DFT results

When zinc at the indium position (site 2 of 3) in In$_5$AlAs$_4$P$_2$ (No. 25) (1 in 10) is calculated with vdW-DF-C09, the calculated widest gap in the density of states around E$_F$ is 0.284 eV and the calculated gap between the highest occupied and lowest unoccupied levels is 0.000 eV.

We ran PBE0@PBE on WMoSeTe$_3$ (No. 156) and found that its calculated widest gap in the density of states around E$_F$ is 1.735 eV and its calculated gap between the highest occupied and lowest unoccupied levels is 1.735 eV.

We ran PBE+rVV10L on a neutral tellurium-on-hafnium antisite defect in a sheet of Hf$_2$ZrS$_4$Te$_2$ (36-atom cell) and found that its calculated widest gap in the density of states around E$_F$ is 0.738 eV and its calculated gap between the highest occupied and lowest unoccupied levels is 0.738 eV.

We ran HSE03 on gallium at the silicon position (site 1 of 2) in GeSi$_2$N$_4$ (No. 11) (1 in 8) and found that its calculated widest gap in the density of states around E$_F$ is 4.176 eV, its calculated gap between the highest occupied and lowest unoccupied levels is 0.000 eV, its net spin magnetization integrated over the cell is 0.995 μ_B and its maximum local spin moment is 0.274 μ_B.

When Ge3Si3N8 (R-3m) is calculated with optB86b-vdW, the calculated widest gap in the density of states around E$_F$ is 1.656 eV and the calculated gap between the highest occupied and lowest unoccupied levels is 1.656 eV.

When a neutral zirconium-on-titanium antisite defect in Ba$_3$ZrTi$_2$O$_9$ (No. 38) (30-atom cell) is calculated with MS2, the calculated widest gap in the density of states around E$_F$ is 2.769 eV and the calculated gap between the highest occupied and lowest unoccupied levels is 2.769 eV.

We ran HSE on a neutral silicon self-interstitial in SiSn (No. 1) (24-atom cell) and found that its calculated widest gap in the density of states around E$_F$ is 0.274 eV and its calculated gap between the highest occupied and lowest unoccupied levels is 0.274 eV.

When antimony at the sulfur position in Mg$_4$Se$_3$S (No. 221) (1 in 4) is calculated with GGA-PBE, the calculated widest gap in the density of states around E$_F$ is 1.071 eV and the calculated gap between the highest occupied and lowest unoccupied levels is 0.000 eV.

We ran PW91 on a neutral tungsten-on-molybdenum antisite defect in WMoO$_6$ (No. 103) (32-atom cell) (remark: doubtful: the cell's symmetry or starting geometry may have kept it from a lower structure) and found that its calculated widest gap in the density of states around E$_F$ is 0.775 eV and its calculated gap between the highest occupied and lowest unoccupied levels is 0.775 eV.

When germanium at the aluminum position (next to 1 As and 3 P) in Al$_2$PAs (No. 160) (under -1.2% of biaxial strain in the (0001) plane ({111} on the underlying cubic axes), 1 in 14) is calculated with mBJ, the calculated widest gap in the density of states around E$_F$ is 1.683 eV and the calculated gap between the highest occupied and lowest unoccupied levels is 0.000 eV.

We ran GGA-PBE on Sb2STe2 (R3m) and found that its calculated widest gap in the density of states around E$_F$ is 0.457 eV and its calculated gap between the highest occupied and lowest unoccupied levels is 0.457 eV.

When nickel at the cobalt position in CoCO$_3$ (No. 167) (1 in 8) is calculated with GGA-PBEsol (remark: doubtful), the calculated widest gap in the density of states around E$_F$ is 0.339 eV.

When HfSn$_2$SiO$_8$ (No. 35) is calculated with r²SCAN, the calculated widest gap in the density of states around E$_F$ is 2.680 eV and the calculated gap between the highest occupied and lowest unoccupied levels is 2.680 eV.

In experiments on Mo2S3Se (alloy, P63/mmc), the optical gap is 1.79 eV (1 layer, photoluminescence). We ran GGA-PBE on Mo$_2$S$_3$Se (No. 25) and found that its calculated widest gap in the density of states around E$_F$ is 0.747 eV and its calculated gap between the highest occupied and lowest unoccupied levels is 0.747 eV.

As measured, undoped MoO3 (α, orthorhombic) has a band gap of 3.0 eV (bulk, approximate value). We ran GGA-PBEsol on a neutral Mo vacancy (site 1 of 2) in beta′-MoO3 (P21/c) (32-atom cell) and found that its calculated widest gap in the density of states around E$_F$ is 0.761 eV and its calculated gap between the highest occupied and lowest unoccupied levels is 0.761 eV.

We ran DFT-LDA on a neutral vacant tungsten site in a sheet of WTe$_2$ (36-atom cell) and found that its calculated widest gap in the density of states around E$_F$ is 0.487 eV and its calculated gap between the highest occupied and lowest unoccupied levels is 0.000 eV.